How well do first-principles methods describe H2CoO2 (P-3m1)?

Density
- calculated, DFT-HSE06: 3.71 g/cm³
- calculated, DFT-r2SCAN: 3.86 g/cm³
- calculated, rev-vdW-DF2: 4 g/cm³
- calculated, r²SCAN+rVV10: 4.058 g/cm³
- experiment: 3.81 g/cm³ (β, C6 type)

Lattice constant a
- calculated, r²SCAN+rVV10: 3.12 Å
- calculated, rev-vdW-DF2: 3.118 Å
- experiment: 3.173 Å (β, CdI2 type, X-ray diffraction)

Lattice constant c
- calculated, rev-vdW-DF2: 4.583 Å
- calculated, r²SCAN+rVV10: 4.512 Å
- experiment: 4.642 Å (293 K, neutron powder diffraction)
- experiment: 4.609 Å (CdI2 type)

Formation energy
- calculated, rev-vdW-DF2: -0.86 eV/atom
- calculated, DFT-r2SCAN: -1.054 eV/atom
- calculated, r²SCAN+rVV10: -1.083 eV/atom
- calculated, DFT-HSE06: -1.225 eV/atom
- experiment: -539.7 kJ/mol, or -1.119 eV/atom (formation enthalpy, 298 K, pink form)
- experiment: -544.7 kJ/mol, or -1.1291 eV/atom (formation enthalpy, β, 298 K, oxide melt solution calorimetry)

Highest zone-center phonon (calculated without LO-TO splitting)
- calculated, rev-vdW-DF2: 3602 cm⁻¹
- experiment: 3630 cm⁻¹ (powder, 295 K, infrared absorption)